DFT results

Ti2O3 (space group Cc) / r2SCAN+U / incompressibility 127 GPa; vs experiment: Ti2O3 (R-3c): bulk modulus = 207.6 GPa (adiabatic)
tetragonal Cd2K2OTe2 (space group I4/mmm) / GGA-PBEsol / incompressibility 34 GPa
FeCo2Sn3 (space group Cmmm) / r²SCAN / incompressibility 118 GPa
orthorhombic indium monosulfide / r2SCAN+rVV10 / incompressibility 34 GPa
monoclinic rubidium ferrite (space group Cc) / r2SCAN+U / incompressibility 61 GPa
cubic cobalt pernitride (space group Pa-3) / r²SCAN / incompressibility 263 GPa; vs experiment: CoN2 (Pnnm): bulk modulus = 216 GPa (in situ high-pressure X-ray diffraction)
CsAgS (space group P4/nmm) / r²SCAN / incompressibility 24 GPa
orthorhombic MnVB (space group Cmcm) / r²SCAN / incompressibility 159 GPa